Calculated properties

HfSi$_3$O$_8$ in R3m by MACE-MPA-0 (machine-learned potential) → volume 20 Å³ per atom
Li3CuO3 in P42/mnm, +1.5% biaxial strain in the (001) plane by B3LYP → computed band gap 3.0 eV [measured: Li3CuO3 (phase not stated): band gap 0.88 eV (298 K, n-type)]
K2SiBrI5 in I4mm by GGA-PBEsol → volume 37 Å³ per atom
ordered GaP$_{0.5}$Sb$_{0.5}$ in P$\bar{4}$m2, fixed In$_2$PSb cell by MACE-MPA-0+D3(BJ) (machine-learned potential) → lowest optical phonon at the zone centre (negative if imaginary) 84.67 cm⁻¹
wurtzite copper(I) chloride in P6$_3$mc, (0001) biaxial strain, ε = -1.5% by GGA-PBEsol → computed smallest direct gap 0.638 eV [measured: unstrained CuCl (F-43m): band gap 3.4 eV (4 K)]
PtIrSi2 in Pm, on the lattice of PtNiSi2 by r²SCAN → mean distance to the nearest neighbour 2.364 Å, mean distance from the Ir site to its 10 nearest neighbours 2.575 Å
C15 Au$_2$Pb, (110) biaxial strain, ε = +2.4% by GGA-PBEsol → volume 21 Å³ per atom [measured: unstrained Au2Pb (Fd-3m): volume 20.75 Å³/atom (diffraction)]
ordered Na$_{0.5}$Li$_{0.5}$TaO$_3$ in R3, ε$_{biax}$ = -3% in the (10$\bar{1}$0) plane, all other strains zero by GGA-PBE → mean distance to the nearest neighbour 1.972 Å, shortest distance from Li to its first shell of neighbours 2.083 Å, longest distance from Li to its first shell of neighbours 2.301 Å
InSbSe$_3$, nanosheet by MACE-MPA-0 (machine-learned potential) → lowest optical phonon at the zone centre (negative if imaginary) 13.66 cm⁻¹
ordered CuIn$_{0.5}$Ga$_{0.5}$S$_2$ in I$\bar{4}$, fixed Cu$_2$InGaSe$_4$ cell by rSCAN (remark: doubtful: so small a gap may close between the k-points) → computed band gap 0.0 eV
hafnium silicate in P312 by GGA-PBE → energy of formation -3.1 eV per atom [measured: HfSiO4 (I41/amd): formation enthalpy -2050 kJ/mol (powder, 298 K, drop solution calorimetry)]
GeWO$_5$ in Pm, fixed SnWO$_5$ cell by GGA-PBE (remark: doubtful) → density of states within about 0.2 eV of the Fermi level 0.050 states/eV per atom